CaYbCdSb2 (space group Cmc21) by r2SCAN+rVV10 → K0 38 GPa
Mn2Si13C11N4 (space group Cmc21) by r2SCAN → K0 215 GPa
Na7BiMg2HgTeO12 (space group P2) by r2SCAN → K0 88 GPa
scandium monocarbide (space group P-62m) by r2SCAN → K0 162 GPa
Li5MgHf18N24 (space group P-3m1) by r2SCAN → K0 256 GPa
Nd3GeS2 (space group Immm) by r2SCAN → K0 78 GPa
NaAcS2 (space group R-3m) by r2SCAN+rVV10 → K0 39 GPa
Ba2Au3Ga5 (space group Ibam) by r2SCAN → K0 66 GPa
Lu4HfO8 (space group Cmc21) by r2SCAN → K0 145 GPa
Mg4GaB4N (space group P-3m1) by r2SCAN → K0 103 GPa
MgNi2Si (space group Fm-3m) by PBEsol → K0 159 GPa
K2TiTeO6 (space group Fm-3m) by r2SCAN → K0 173 GPa
Li2CoSi3 (space group P63/mmc) by r2SCAN → K0 106 GPa
CsYZnS3 (space group Cmcm) by PBEsol → K0 31 GPa
MgCu2 (space group P63/mmc) by r2SCAN → K0 104 GPa; vs experiment: MgCu2 (Fd-3m): bulk modulus = 88 GPa
Ruddlesden-Popper Sr2MoO4 by r2SCAN → K0 145 GPa
Pd9Zn10 (space group Immm) by r2SCAN → K0 157 GPa
LiAgS (space group R-3m) by r2SCAN+D4 → K0 56 GPa
ZrTaC2 (space group P4/nmm) by r2SCAN → K0 280 GPa
calcium tetrafluoroberyllate (space group I41/a) by r2SCAN → K0 95 GPa
CaCo5O10 (space group P-1) by r2SCAN+U → K0 92 GPa
platinous iodide (space group I4/mmm) by r2SCAN → K0 11 GPa
zirconium tungstate (space group P-3m1) by r2SCAN → K0 32 GPa; vs experiment: ZrW2O8 (alpha, cubic, P213): bulk modulus = 74.5 GPa (300 K, resonant ultrasound)
lead metastannate (space group P63mc) by r2SCAN → K0 50 GPa
Ba2TaMoO6 (space group P4/mmm) by r2SCAN → K0 175 GPa
Ga2Al3SeI9 (space group P1) by r2SCAN → K0 5 GPa
CdZnSe2 (space group I-42d) by r2SCAN+rVV10 → K0 61 GPa
LN-type zinc metatitanate by r2SCAN+rVV10 → K0 202 GPa
CaAu2O6 (space group P-31m) by r2SCAN → K0 108 GPa
TiSe3 (space group P21/m) by r2SCAN+rVV10 → K0 39 GPa
Cs6Ta5ReOCl4F30 (space group P1) by r2SCAN+rVV10 → K0 17 GPa
V3W (space group Fm-3m) by r2SCAN → K0 189 GPa